First-principles data

| crystal | symmetry | system | method | remark | volume [Å³ per atom] | expt. |
|---|---|---|---|---|---|---|
| caesium niobate | P4mm | - | AM05 | - | 18.0 | CsNbO3 (P21/c): volume = 18.67 Å³/atom (diffraction) |
| HfPt | P4/nmm | - | OFR2 | - | 18.5 | HfPt (Pm-3m): volume = 16.85 Å³/atom (diffraction) |
| GaWO4F | P4/nmm | - | DFT-r2SCAN | - | 13.1 | - |
| Rh4NiRuAl6 | I4/mmm | - | DFT-PBEsol | - | 12.9 | - |
| AgAlGeSe2S2 | C2 | - | DFT-PBEsol | - | 22.8 | - |
| AlBN2 | P-4m2 | - | WC | - | 8.1 | - |
| Si3GeS4Se4 | Imm2 | - | SevenNet-l3i5+D3(BJ) (machine-learned potential) | doubtful: it relaxed to a cell whose proportions differ from the given one's by over 8% | 25.0 | - |
| CsMg2Zn2As3 | Pmmm | - | DFT-PBEsol | - | 24.3 | - |
| 3R-tungsten disulphide | - | - | DFT (LDA) | - | 17.0 | volume = 17.74 Å³/atom (diffraction) |
| K4H2ClBr | P2/m | external pressure of 6 GPa | DFT (LDA) | - | 20.7 | - |
| In3GaN4 | Pm | - | DFT-r2SCAN | - | 14.5 | - |
| CoPtF6 | R-3 | (10-10)-plane biaxial strain: -1.6% | DFT-r2SCAN | - | 12.1 | unstrained CoPtF6 (R-3): volume = 12.46 Å³/atom (diffraction) |
| Cu2InGaTe4 | I-42m | (001)-plane biaxial strain: +1.5% | DFT-HSE06 | - | 29.4 | - |
| GaGe5 | P-3m1 | - | vdW-DF3-opt2 | - | 19.2 | - |
| Zr3TiO8 | P-43m | -1.6% biaxial strain in the (001) plane | DFT-PBEsol | - | 10.5 | - |
| Bi2CrInO6 | R3 | - | DFT-PBEsol | - | 13.0 | - |